{"compound": "hexagonal GaPt2La", "space_group": "P6_3/mmc", "system": "(10-10) surface, film 15.2 angstroms in thickness", "method": "GGA-PBEsol", "surface energy σ [J/m2]": 1.72}
{"compound": "hcp Co", "space_group": "P63/mmc", "system": "(0001) surface, 9.9 Å film", "method": "GGA-PBEsol", "work function φ [eV]": 5.12, "experiment": "work function 5.1 eV (hcp, (0001) face, 300 K, photoemission)"}